| compound | space group | case | method | remark | result | measured |
|---|---|---|---|---|---|---|
| Ca2CdCrO5 | Cc | - | r²SCAN | - | largest spin moment on one atom 1.990 μB | - |
| Al2O6TiY | I-42m, no. 121 | - | GGA-PBE | - | largest spin moment on one atom 0.719 μB | - |
| CaCrCuF6 | P-31c, no. 163 | - | PBE+U | - | largest spin moment on one atom 2.950 μB | - |
| Cr2OSe | P-4m2, no. 115 | magnetic moments reversed on every other (110) plane | LDA | - | largest spin moment on one atom 2.189 μB; energy relative to the ferromagnetic start -198.3 meV per Cr atom | - |
| GeOs3Si2V3 | Ima2, no. 46 | - | GGA-PBE | - | largest spin moment on one atom 1.160 μB | - |
| Cl6FeTi | - | 2D sheet | revPBE | - | largest spin moment on one atom 3.707 μB | - |
| BiFeLa2O6 | R-3, no. 148 | - | GGA-PBE | - | largest spin moment on one atom 3.736 μB | - |
| monoclinic MnS4Sb2 | C2/m, no. 12 | -1.5% biaxial strain parallel to (001) | LDA | - | largest spin moment on one atom 4.130 μB | - |
| CrN | I4/mmm, no. 139 | +2.4% biaxial strain parallel to (001) | PW91 | - | largest spin moment on one atom 2.069 μB | unstrained CrN (phase not stated): ordered moment 2.36 μB (for Cr, 4.2 K, low-temperature distorted phase, neutron diffraction) |
| CoGd2Ge2 | C2/m, no. 12 | - | PBE+U | - | largest spin moment on one atom 7.050 μB | - |
| CdCuO3Zn | P4mm, no. 99 | - | HSE06 | doubtful: a missing or small moment may come from starting with too little spin, or none | largest spin moment on one atom 0.000 μB | - |
| Lu3Co2Si3 | Cmcm | - | GGA-PBE | - | largest spin moment on one atom 0.230 μB | - |
| BeFeMnNi | P1, no. 1 | - | GGA-PBE | - | largest spin moment on one atom 2.700 μB | - |
| Cr2I2OSe | Pmm2, no. 25 | - | r2SCAN+rVV10 | - | largest spin moment on one atom 3.192 μB | - |
| HfMn4O15Pb5 | Cmm2, no. 35 | - | PBE+U | - | largest spin moment on one atom 3.410 μB | - |
| Ca2CoGe2O7 | P-421m | - | r²SCAN | - | largest spin moment on one atom 2.640 μB | - |
| F2V | P42/mnm, no. 136 | - | GGA-PBEsol | - | largest spin moment on one atom 2.687 μB | - |
| CuInSn2O6 | Pmm2 | +2.4% uniaxial strain along [001], other dimensions held | HSE03 | - | largest spin moment on one atom 0.130 μB | - |
| CrMoSi2 | P21, no. 4 | - | GGA-PBE | doubtful | largest spin moment on one atom 1.488 μB | - |
| InNi2O6Sb | R3, no. 146 | +1% biaxial strain parallel to (0001) | PW91+U | - | largest spin moment on one atom 1.720 μB | unstrained InNi2O6Sb (trigonal corundum-related Ni3TeO6 type, R3): ordered moment 1.89 μB (for Ni, 1.7 K, neutron powder diffraction) |
| FeNa3O4 | Pmn21, no. 31 | -0.8% biaxial strain parallel to (001) | GGA-PBE | - | largest spin moment on one atom 2.100 μB | - |
| CrZr4NbN6 | P-3m1 | - | HSEsol | - | largest spin moment on one atom 2.510 μB | - |
| Hf3O8V | C2/m, no. 12 | uniaxial strain ε = +3% along [010] | GGA-PBEsol | - | largest spin moment on one atom 0.799 μB; energy relative to the unstrained cell 9.588 meV/atom; uniaxial stress, positive in tension 8.764 GPa | - |
| FeO3Sc | Cc, no. 9 | - | r²SCAN | - | largest spin moment on one atom 4.030 μB | FeO3Sc (R3c): ordered moment 3.71 μB (for Fe, 5 K, neutron powder diffraction) |
| S6Sn2V | P-3m1, no. 164 | -2% biaxial strain parallel to (0001) | LDA | - | largest spin moment on one atom 1.291 μB | - |
| Al9Co2Eu | P6/mmm, no. 191 | 15 GPa | SCAN | - | largest spin moment on one atom 6.647 μB | - |
| NiAs-type MnSe | P63/mmc, no. 194 | - | r²SCAN | - | largest spin moment on one atom 4.320 μB | - |
| NbVO4 | Cmmm | - | GGA-PBEsol | not the ground state | largest spin moment on one atom 1.105 μB | - |
| MnBiSbSe4 | - | sheet | GGA-PBEsol | - | largest spin moment on one atom 4.149 μB | - |
| Cr2TeO6 | P42/mnm | -0.75% biaxial strain in the (001) plane | GGA-PBE | not the ground state | largest spin moment on one atom 2.754 μB; energy relative to the unstrained cell 1.535 meV/atom; mean in-plane stress, positive in tension -2.695 GPa | unstrained Cr2TeO6 (tetragonal, P42/mnm): ordered moment 2.5 μB (for Cr, neutron diffraction) |
| CoO | R3m, no. 160 | -3% biaxial strain parallel to (0001) | r²SCAN | - | largest spin moment on one atom 2.321 μB | unstrained CoO (rock salt, Fm-3m): ordered moment 3.8 μB (for Co) |
| CaCu5-type LaNi5 | - | 16 GPa | WC | doubtful: the smearing may have much effect on the result | largest spin moment on one atom 0.000 μB | - |